evGW0@r2SCAN predicts that Cd1 Mg2 S2 Se1 in R3m, #160 (at 8 GPa) has a theoretical band gap of 3.4 eV. r2SCANh gives half-Heusler TiPdSn in F-43m a theoretical band gap of 0.9 eV. HSE06 gives Cd1 Sn1 Te4 Zn2 in I$\bar{4}$, #82 (-0.75% uniaxial strain along [001]) a theoretical band gap of 0.9 eV. HSE06 predicts that InAuSb2 in Pmm2 has a theoretical band gap of 0.0 eV. WC predicts that Cu7 Ga1 in Fm$\bar{3}$m, #225 has a theoretical band gap of 0.0 eV. HSE06 gives Al1 Au2 Ba1 Zn1 in I$\bar{4}$m2, #119 (on the lattice of BaMgAu2Zn) a theoretical band gap of 0.0 eV. HSE06 predicts that Mg1 O2 Zn1 in P6$_3$mc, #186 (at 6 GPa) has a theoretical band gap of 3.6 eV. As measured, Mg0.5Zn0.5O (alloy) has a band gap of 4.5 eV (film). HSE06 predicts that PdSe2 in Pa-3 (at 16 GPa) has a theoretical band gap of 0.0 eV. In the lab, PdSe2 (layered pentagonal, Pbca) at ambient pressure shows a band gap of 0.49 eV (300 K, photoconductor spectral response). WC gives As1 Cu1 N2 in I$\bar{4}$2d, #122 a theoretical band gap of 0.0 eV. r2SCAN gives Rb2MgCdF6 in Fm-3m (+2.25% biaxial strain in the (001) plane) a theoretical band gap of 5.9 eV. GFN1-xTB (tight binding) predicts that C1 Ge3 Si2 in P3m1, #156 (+2.4% biaxial strain in the (11-20) plane) has a theoretical band gap of 0.0 eV. M06-HF gives Ag1 In1 Sn1 Te4 in I$\bar{4}$, #82 a theoretical band gap of 5.9 eV. OFR2 predicts that C2 Hf1 Sc1 in P6$_3$/mmc, #194 has a theoretical band gap of 0.0 eV. RS-DDH gives Au1 Ir1 S2 in R$\bar{3}$m, #166 (+1% uniaxial strain along [0001]) a theoretical band gap of 1.6 eV. HSE06 predicts that H1 K1 Rb2 Te1 in P4/mmm, #123 has a theoretical band gap of 3.2 eV. HSE06 predicts that AuAgCu2 in I4/mmm has a theoretical band gap of 0.0 eV.